crystal & symmetry & system & theory & remark & average volume per atom [A^3/atom] & measured \\
\hline
tetragonal GeH8 & I-4m2, No. 119 & under 1 GPa pressure & vdW-DF & - & 11.5 & - \\
SnSi3O8 & Immm & -2.25% uniaxial strain along [100] & LAK & - & 8.9 & - \\
monoclinic TeAsI & P2_1/m, No. 11 & (100) biaxial strain, ε = +1.2% & PET-OMat-S+D3(BJ) (machine-learned potential) & - & 32.5 & - \\
rhombohedral Pt3Cu2 & R-3m, No. 166 & - & r²SCAN & - & 14.0 & - \\
CaAg2S2 & I41/amd & - & HSE & - & 22.0 & - \\
tetragonal Rb2CaMgBi2 & P-4m2, No. 115 & - & GGA-PBEsol & - & 38.1 & - \\
Au2Sn3Pb & P42/mcm & - & GGA-PBEsol & - & 25.5 & - \\
Ti6PtIn & Pm-3 & - & MACE-MPA-0 (machine-learned potential) & - & 16.7 & - \\
BaPbMnO4 & I4mm & - & GGA-PBEsol & doubtful: it relaxed to a cell whose proportions differ from the given one's by over 8% & 13.7 & - \\
orthorhombic ZrTa4Mo & Amm2, No. 38 & (010) biaxial strain, ε = +1.5% & EAM (force field) & - & 18.4 & - \\
cubic MgIrAgIn & F-43m, No. 216 & - & r²SCAN & - & 17.0 & - \\
cubic RhPt3 & Pm-3m, No. 221 & (001) biaxial strain, ε = -1.2% & r2SCAN-L & - & 15.1 & - \\
trigonal HfW3Se5Te3 & P3m1, No. 156 & - & LDA & - & 21.9 & - \\
tetragonal Ni6CuAgGa4 & I4/mmm, No. 139 & (100) biaxial strain, ε = +3% & GGA-PBEsol & - & 12.3 & - \\
RbRuO3 & R-3m & - & GGA-PBEsol & - & 15.0 & - \\
wurtzite ZnS & P6_3mc, No. 186 & (11-20) biaxial strain, ε = -3% & Stillinger-Weber (force field) & - & 19.3 & unstrained ZnS (P63mc): volume = 19.81 Å³/atom (diffraction) \\
orthorhombic MgIrRuMnC & Pmmm, No. 47 & - & OFR2 & not the ground state & 12.9 & - \\
ZrFeCo & Imma & - & r²SCAN & - & 14.4 & - \\
Y4SnSbS2 & P2/m & - & GGA-PBEsol & - & 24.4 & - \\
Fe2CoNiGe8 & Immm & - & GGA-PBEsol & - & 16.4 & - \\
orthorhombic Zr2TiRh3 & Immm, No. 71 & +3% strain applied along the [001] axis & GGA-PBEsol & - & 16.9 & - \\
hexagonal BTe3O3F15 & P6_3/m, No. 176 & (0001) biaxial strain, ε = -1.5% & rVV10 & - & 14.0 & unstrained BTe3O3F15 (P63/m): volume = 15.40 Å³/atom (diffraction) \\
monoclinic MgAlInS2Te2 & C2, No. 5 & - & PET-MAD-S 1.6 (machine-learned potential) & - & 29.1 & - \\
InGaTe3 & Cmc21 & - & r2SCAN+D3(BJ) & - & 32.2 & - \\